At the DFT (r2SCAN) level, Nb12ZnSn3 (Pmmm) shows an average volume per atom of 18.3 Å^3/atom.

At the r2SCAN+rVV10 level, CsPbPSe4 (Pnma) shows an average volume per atom of 31.1 Å^3/atom.

According to DFT (r2SCAN), ZrFeCoAl (F-43m) has an average volume per atom of 14.2 Å^3/atom.

At the r2SCAN+U level, K3Fe5(PO4)6 (C2/c) shows an average volume per atom of 14.2 Å^3/atom. Measurements on K3Fe5(PO4)6 (C2/c) find a volume of 14.05 Å³/atom (293 K, diffraction).

At the r2SCAN+U level, Y2MgNiO6 (P2_1/c) shows an average volume per atom of 10.7 Å^3/atom.

At the r2SCAN+rVV10 level, La2Se3 (P2_1/m) shows an average volume per atom of 30.2 Å^3/atom.

At the r2SCAN+U level, CuTiTeO6 (C2/c) shows an average volume per atom of 11.3 Å^3/atom.

According to DFT (r2SCAN), NiAg3Al6 (Pnnm) has an average volume per atom of 16.0 Å^3/atom.

According to DFT (r2SCAN), Hf4Ni3Pt (Pmm2) has an average volume per atom of 16.7 Å^3/atom.

At the DFT (r2SCAN) level, RhTiRuO6 (P-31c) shows an average volume per atom of 10.2 Å^3/atom.

According to DFT (r2SCAN), Ca3Ga9Ge2 (Immm) has an average volume per atom of 20.0 Å^3/atom.

At the DFT (r2SCAN) level, Ca4CuGa3 (Pmm2) shows an average volume per atom of 25.6 Å^3/atom.

According to r2SCAN+rVV10, CsAgCdBr4 (P2_1/m) has an average volume per atom of 33.2 Å^3/atom.

According to DFT (r2SCAN), La2HfPt3Ge4 (P-4m2) has an average volume per atom of 20.2 Å^3/atom.

According to r2SCAN+U, NiTaO4 (P2/c) has an average volume per atom of 10.4 Å^3/atom.

At the r2SCAN+rVV10 level, Sc3SbTe2 (C2/c) shows an average volume per atom of 25.2 Å^3/atom.